DFT results

Crystal, Space group, System, Theory, Remark, Result, lab value
MoNi3, P63/mmc, -, DFT-HSE06, -, density of states within about 0.2 eV of the Fermi level 0.651 states/eV per atom, -
tetragonal Au2PbSb, P4/mmm, -, SevenNet-l3i5 (machine-learned potential), -, shear modulus (Hill average) 9.87 GPa; Young's modulus (Hill average) 28.18 GPa; elastic constant C11 77.50 GPa; elastic constant C12 65.88 GPa; elastic constant C13 48.39 GPa; elastic constant C33 103.2 GPa, -
tetragonal FeHf2PtSb2, I-42d, biaxially strained by -1.2% in the (001) plane, MACE-MPA-0 (machine-learned potential), -, "energy relative to the unstrained cell 3.855 meV/atom; mean in-plane stress, positive in tension -2.605 GPa", -
inverse Heusler Mn2CoGe, F-43m, -2.25% biaxial strain in the (001) plane, DFT (LDA), -, density of states within about 0.2 eV of the Fermi level 0.838 states/eV per atom; mean Fermi velocity 1.321 10⁵ m/s; spin polarisation near the Fermi level 75.43 %; largest spin moment on one atom 2.399 μB; magnetocrystalline anisotropy (positive for an easy axis) 0.046 meV/atom; magnetocrystalline anisotropy per volume (positive for an easy axis) 0.683 MJ/m³, -
orthorhombic NiPt4RuSi4, Amm2, -0.5% axial strain in the [100] direction, PET-OMat-S (machine-learned potential), -, volume 14.5 Å³ per atom, -
tetragonal CFe2RuZn, P4/mmm, under an applied pressure of 15 GPa, DFT-r2SCAN, -, volume 11.0 Å³ per atom, -
tetragonal BaCl3Rb, P4/mbm, -, PBE0, -, computed band gap 6.57 eV, -
ZnAl2O4 spinel, Fd-3m, -, QSGW, -, computed smallest direct gap 7.994 eV, -
hexagonal Na2SSe, P6_3mc, biaxially strained by -0.8% in the (10-10) plane, vdW-DF2, -, mean electron effective mass 0.38 electron masses, -
orthorhombic Fe3Mn, Pmma, +4.5% axial strain in the [100] direction, PET-OMat-S (machine-learned potential), -, volume 11.5 Å³ per atom, -
tetragonal Al4Ga2P3Sb3, P-4m2, biaxially strained by -1.2% in the (001) plane, MACE-MPA-0 (machine-learned potential), -, "energy relative to the unstrained cell 2.055 meV/atom; mean in-plane stress, positive in tension -1.111 GPa", -
tetragonal O6SeY2, I-42m, biaxially strained by -2% in the (110) plane, DFT-PBEsol, -, volume 12.9 Å³ per atom, -
tetragonal Cd5LaSr4, P4/mmm, -, DFT-r2SCAN, -, formation energy -0.35 eV per atom, -
rhombohedral AuPd3Sn6, R-3m, -, PET-OMat-S (machine-learned potential), -, elastic constant C44 22.99 GPa; Poisson's ratio (Hill average) 0.401; longitudinal speed of sound in a polycrystal 3.339 km/s; transverse speed of sound in a polycrystal 1.358 km/s; elastic Debye temperature 161.1 K, -
tetragonal Mn3Pd5, P4/mmm, non-spin-polarized, revTPSS, -, density of states within about 0.4 eV of the Fermi level 1.633 states/eV per atom, -
cubic Sn3U, Pm-3m, -, DFT-PBEsol, not the ground state, density of states within about 0.2 eV of the Fermi level 1.912 states/eV per atom; mean Fermi velocity 1.888 10⁵ m/s; shear modulus (Hill average) 40.96 GPa; Young's modulus (Hill average) 105.4 GPa; elastic constant C11 115.5 GPa; elastic constant C12 66.00 GPa, -
monoclinic Ga3MgSr2, Cm, -, DFT-r2SCAN, -, formation energy -0.44 eV per atom, -
tetragonal AgAu4Ba2Sb3, P-4m2, -, DFT-r2SCAN, -, lattice constant a 4.849 Å; lattice constant c 11.06 Å; density 9.809 g/cm³; mean distance to the nearest neighbour 2.932 Å, -
triclinic Cd3O8P2, P-1, -, MACE-MPA-0 (machine-learned potential), -, shear modulus (Hill average) 20.71 GPa; Young's modulus (Hill average) 55.49 GPa; Poisson's ratio (Hill average) 0.340; longitudinal speed of sound in a polycrystal 4.204 km/s; transverse speed of sound in a polycrystal 2.072 km/s; elastic Debye temperature 287.7 K, -
cubic LaCoO3, Pm-3m, -, DFT-PBEsol, doubtful, net magnetic moment 0.31 μB per atom, "LaCoO3 (phase not stated): saturation moment per atom = 0.14 μB (film, 10 K, epitaxially strained on LSAT(111))"
monoclinic AgFO2Se, P2_1/m, -, HSE06+BSE, -, binding energy of the lowest direct exciton 1.035 eV; energy of the lowest bright exciton 3.272 eV; refractive index at 589 nm with excitons 2.015, -
monoclinic SSeSn, Pm, -, rev-vdW-DF2, -, formation energy -0.42 eV per atom, -
Ta2Rh2In, I4/mmm, -, MACE-MPA-0 (machine-learned potential), without LO-TO splitting, highest zone-center phonon frequency 136 cm⁻¹, -
TmIn3, Pm-3m, -, rMS-RPBEl, -, density of states within about 0.2 eV of the Fermi level 1.965 states/eV per atom; mean Fermi velocity 2.089 10⁵ m/s; spin polarisation near the Fermi level -77.47 %; largest spin moment on one atom 1.364 μB, -
Cs2HAuI6, I4/mmm, -, DFT-HSE06, -, volume 43.1 Å³ per atom, -
tetragonal GaInRh8Sc4Zn2, I4/mmm, -, PET-OMat-S (machine-learned potential), -, volume 15.6 Å³ per atom, -
orthorhombic AlCa2Pt2, Immm, -1.5% axial strain in the [001] direction, DFT-r2SCAN, -, volume 21.1 Å³ per atom, -
hexagonal Al3NiOs2U3, P-62m, -, DFT (LDA), doubtful: it includes the strain energy of another functional's geometry, formation energy -0.20 eV per atom, -
orthorhombic Al2CoFe2Ga2, Fmmm, "(001)-plane biaxial strain: -4.5%, cell clamped out of plane", DFT-r2SCAN, -, mean distance to the nearest neighbour 2.327 Å; shortest distance from Fe to its first shell of neighbours 2.327 Å; longest distance from Fe to its first shell of neighbours 2.408 Å, -
21H-CSi, P3m1, biaxially strained by -3% in the (0001) plane, DD-RSH-CAM, -, computed band gap 2.61 eV, "unstrained CSi (8-layer polytype, P63mc): band gap = 2.8 eV (optical)"
trigonal Cr5Si, P-3m1, fixed Fe5Si cell, DFT-PBEsol, -, computed band gap 0.00 eV, -
hexagonal BaCu2Rh3, P6/mmm, -, MACE-MPA-0 (machine-learned potential), -, bulk modulus 110 GPa, -